KCr3O8 (C2/m): calculated and measured properties

### Volume
| source | value | notes |
|---|---|---|
| lab | 14.85 Å³/atom | diffraction |
| lab | 14.89 Å³/atom | diffraction |
| r2SCAN+rVV10 | 14.25 Å³/atom | calculated |
| r²SCAN | 14.77 Å³/atom | calculated |
| PBE | 15.73 Å³/atom | calculated |
| CHGNet 0.3.0 (machine-learned potential) | 15.89 Å³/atom | calculated |
| PBEsol | 14.77 Å³/atom | calculated |
| r2SCAN+U | 14.81 Å³/atom | calculated |
| HSE06 | 15.36 Å³/atom | calculated |